{"compound": "AlBInN3", "space_group": "Cm", "system": "In_Al^{×} (site 1 of 2), 36-atom cell, μ_i = μ_i(pure element)", "method": "PET-OMat-S (machine-learned potential)", "defect formation energy [eV]": 3.77}
{"compound": "L11 CuNi", "system": "(11-20) facet, 6.2 Å slab", "method": "DFT-PBEsol", "average nearest-neighbour interatomic distance [Å]": 2.394, "film thickness (nucleus to nucleus) [Å]": 4.919, "shortest interatomic distance [Å]": 2.332}
{"compound": "AgCo", "space_group": "P-6m2", "system": "(11-20) facet, 5.3 Å slab", "method": "DFT-PBEsol", "total magnetic moment per atom [Bohr magnetons per atom]": 0.88}
{"compound": "Cd5S2SeTe2", "space_group": "R3m", "method": "PET-MAD-S 1.6 (machine-learned potential)", "lowest ω_opt(Γ) (< 0 if imaginary) [cm^-1]": 23.47}
{"compound": "HfO7SiY2", "space_group": "Cm", "method": "MACE-MPA-0 (machine-learned potential)", "remark": "without LO-TO splitting", "highest-frequency Γ mode without LO–TO splitting [cm^-1]": 903}
{"compound": "Ca2NF", "space_group": "R-3m", "system": "(11-20) surface, 5.3 Å film", "method": "HSE06@PBE", "calculated VBM–CBM gap [eV]": 1.23}
{"compound": "ordered NbW0.5Mo0.5", "space_group": "P2/m", "system": "Sc_Nb, 12.5% Sc-doped", "method": "DFT-PBE", "lattice parameter along the a axis [Å]": 2.810, "unit-cell edge length b [Å]": 4.553, "c lattice constant [Å]": 5.378, "mean dopant-site bond length (CN = 8) [Å]": 2.838, "ΔV_atom/V_atom [%]": 0.751}
{"compound": "Cu2IN2Sc", "space_group": "P-6m2", "system": "(11-20) facet, 8.1 Å slab", "method": "DFT-PBEsol", "surface energy σ [J/m^2]": 0.60}
{"compound": "zinc-blende indium arsenide", "method": "SevenNet-l3i5 (machine-learned potential)", "volume per atom [Å3/atom]": 29.7, "observed": "volume = 27.79 Å³/atom (diffraction)"}
{"compound": "C2SiV", "space_group": "P3m1", "system": "Ga_Si, 1 of 9 replaced", "method": "SevenNet-l3i5 (machine-learned potential)", "substitutional energy [eV]": 1.20}
{"compound": "HfSe4Ta", "space_group": "P2/m", "system": "2D sheet, 1L nanosheet", "method": "DFT-PBEsol", "work function [eV]": 4.88}
{"compound": "AlCu2GaO4", "space_group": "P-3m1", "method": "DFT-PBEsol", "CBM effective mass [m₀]": 0.54}
{"compound": "B2NP", "space_group": "R3m", "system": "(11-20) facet, 7.2 Å slab", "method": "DFT-HSE06", "ionization potential (IP) [eV]": 5.46}
{"compound": "ordered LiCl0.5Br0.5", "space_group": "P4/mmm", "system": "(110) facet, 10.7 Å slab", "method": "HSE06@PBE", "calculated E_g (direct) [eV]": 6.520}
{"compound": "TiSiO4", "space_group": "Cmmm", "system": "(100) surface, 6.3 Å film", "method": "DFT-PBEsol", "calculated E_g (direct) [eV]": 3.441}
{"compound": "half-Heusler BiLuPt", "system": "Ni_Pt, 25% Ni-doped", "method": "DFT-PBEsol", "lattice parameter along the a axis [Å]": 6.522, "mean dopant-site bond length (CN = 8) [Å]": 2.780, "ΔV_atom/V_atom [%]": -2.688}
{"compound": "GeNiPtSi", "space_group": "P21/m", "system": "(010) facet, 5.3 Å slab", "method": "DFT (LDA)", "remark": "doubtful: the cell's symmetry or starting geometry may have kept it from a lower structure", "work function [eV]": 4.87}
{"compound": "NiCdSb4", "space_group": "P21/c", "method": "LDA (VWN)", "density of states N(E) averaged over approximately E_F ± 0.4 eV [states/eV per atom]": 0.559}
{"compound": "Hf2ZrCN2", "space_group": "Imm2", "system": "neutral N-on-C antisite, 30-atom cell, from the pure elements", "method": "PET-OMat-S (machine-learned potential)", "defect formation energy [eV]": -1.45}
{"compound": "ordered W0.5Mo0.5Te2", "space_group": "Pm", "system": "2D sheet, 2L", "method": "PBE+D3(BJ)", "energy of cleavage [J/m^2]": 0.59}
{"compound": "PdPt5Ge3", "space_group": "Amm2", "system": "(010) surface, 5.9 Å film", "method": "DFT (LDA)", "work function [eV]": 5.43}
{"compound": "TiSiC2", "space_group": "P3m1", "system": "neutral Ti vacancy (site 3 of 3), 36-atom cell", "method": "DFT-PBE", "remark": "doubtful: the moment doesn't fit the electron count, so bands are partly filled on this k-mesh", "net spin magnetic moment per cell [μ_B]": 1.333, "max. atomic spin moment m_s [μ_B]": 0.162}
{"compound": "HfSiSe", "space_group": "P4/nmm", "system": "(100) surface, 5.3 Å film", "method": "DFT-PBE", "surface energy σ [J/m^2]": 1.80}
{"compound": "BNa3SSe2", "space_group": "Cc", "method": "PET-OMat-S (machine-learned potential)", "compression modulus [GPa]": 14}